## rock-salt IRb (space group Fm-3m), P = 1.5 GPa
MS2 results
V/N: 45.9 Å³/atom
expt.: IRb (Fm-3m) at ambient pressure: volume = 49.47 Å³/atom (diffraction)

## pseudobrookite-type MgO5Ti2
GFN1-xTB (tight binding) results
hole effective mass (harmonic mean over directions): 0.765 m0

## TiNbGeSi3 (space group C2), +1% uniaxial strain along [100]
GGA-PBE results
remark: doubtful: it includes the strain energy of another functional's geometry
ΔE vs. the undeformed cell: -1.672 meV atom⁻¹

## KLiTa2O6 (space group R3), +1.5% biaxial strain in the (0001) plane
HSE results
theoretical band gap: 4.05 eV

## AsIn2P (space group R-3m)
GGA-PBE results
V/N: 22.5 Å³/atom

## EuGeN2 (space group P3m1), +2.4% axial strain along [1-100] at fixed cross-section
GGA-PBEsol results
⟨dNN⟩: 1.995 Å
minimum distance from N to its nearest neighbors: 1.816 Å
longest center-to-vertex distance in the N coordination polyhedron: 2.138 Å

## Sn5Ge3 (space group P-43m)
SevenNet-0 (machine-learned potential) results
V/N: 31.8 Å³/atom

## Br4Cd3F2 (space group I4/mmm), biaxially strained by +2.4% in the (001) plane, cell otherwise fixed
SevenNet-0 (machine-learned potential) results
ΔE vs. the undeformed cell: 5.942 meV atom⁻¹
average in-plane normal stress (+ tensile, − compressive): 1.166 GPa

## AlFe3GeMo3 (space group Pm)
GGA-PBE results
minimum distance from Fe to its nearest neighbors: 2.537 Å
longest center-to-vertex distance in the Fe coordination polyhedron: 2.842 Å

## S2TeZn3 (space group P3m1)
PBE0 results
theoretical band gap: 2.06 eV

## HIKLi (space group P4mm)
GW (G0W0@PBE) results
theoretical direct gap Eg,dir: 5.802 eV

## O2Si (space group P6322), P = 6 GPa
HSE06@PBE results
theoretical direct gap Eg,dir: 7.542 eV
expt.: O2Si (P42/mnm) at ambient pressure: optical gap = 8.75 eV (single crystal, 290 K, optical absorption threshold)

## wurtzite InSb
DFT-LDA results
bulk elastic modulus: 46 GPa
expt.: InSb (zincblende, F-43m): bulk modulus = 47 GPa

## Mn3Ru3Ge2 (space group Amm2)
GGA-PBE results
V/N: 13.4 Å³/atom

## CdMgSe4Zn2 (space group P3m1)
HSE06@PBE results
theoretical direct gap Eg,dir: 1.967 eV

## SSn4Te7 (space group P3m1)
DFT-LDA results
DOS within ~0.4 eV of EF: 0.584 states/eV per atom

## InTe (space group P63/mmc)
SevenNet-0+D3(BJ) (machine-learned potential) results
E_form: -0.27 eV/atom
expt.: InTe (I4/mcm): formation enthalpy = -0.373 eV/atom (298 K)

## MgO5Zn4 (space group P3m1), uniaxial strain ε = +2% along [1-100]
GGA-PBEsol results
electron effective mass m*: 0.19 m0

## hcp Co
WC results
net spin moment: 1.54 μ_B/atom
expt.: saturation moment per atom = 1.72 μB (bulk)

## BiLiPdRh (space group F-43m)
GGA-PBEsol results
V/N: 16.1 Å³/atom

## AlO3Sc (space group R-3c), P = 2 GPa
GGA-PBEsol results
unit cell dimension a: 5.111 Å
lattice parameter c: 12.37 Å
density ρ: 4.269 g/cm^3
⟨dNN⟩: 1.906 Å
average Sc-site bond length (12 nearest neighbors): 2.573 Å
expt.: AlO3Sc (perovskite, Pnma) at ambient pressure: density = 4.28 g/cm³

## HfSe6SnSr2 (space group P4/mmm), P = 2.5 GPa
GGA-PBEsol results
V/N: 26.9 Å³/atom

## Co3EuSi2 (space group Imma)
PBE+U results
unit cell dimension a: 6.794 Å
cell parameter along the b axis: 9.328 Å
lattice parameter c: 5.377 Å

## FePd6Au (space group P4/mmm), +1% biaxial strain in the (110) plane
GGA-PBE results
lattice strain perpendicular to the (110) planes: -0.859 %

## MoS4W (space group P-6m2), biaxially strained by +2% in the (0001) plane, cell otherwise fixed
GFN1-xTB (tight binding) results
remark: doubtful: it relaxed to a cell whose proportions differ from the given one's by over 8%; without LO-TO splitting
maximum zone-center phonon frequency (no LO-TO splitting): 430 1/cm

## InNbS2Se2 (space group Pm), -0.75% uniaxial strain along [001]
rev-vdW-DF2 results
V/N: 24.0 Å³/atom

## 2H-SiC (space group P63mc)
PET-OMAD-S (machine-learned potential) results
V/N: 10.4 Å³/atom
expt.: volume = 10.34 Å³/atom (diffraction)

## FeLa2O6Ti (space group P4/mmm)
SCAN results
DOS within ~0.2 eV of EF: 0.275 states/eV per atom
spin polarization near the Fermi level: -46.03 %

## SSe2 (space group C2)
PBE+D3(BJ) results
V/N: 23.9 Å³/atom

## CdEu (space group R-3m)
DFT-LDA results
largest atomic spin magnetic moment: 6.838 μ_B

## AlN (space group F-43m)
HSE results
theoretical band gap: 4.59 eV
expt.: band gap = 5.34 eV (zinc blende, indirect)

## Ge2PbSn (space group P-4m2)
PBE+D3(BJ) results
remark: doubtful
DOS within ~0.2 eV of EF: 0.132 states/eV per atom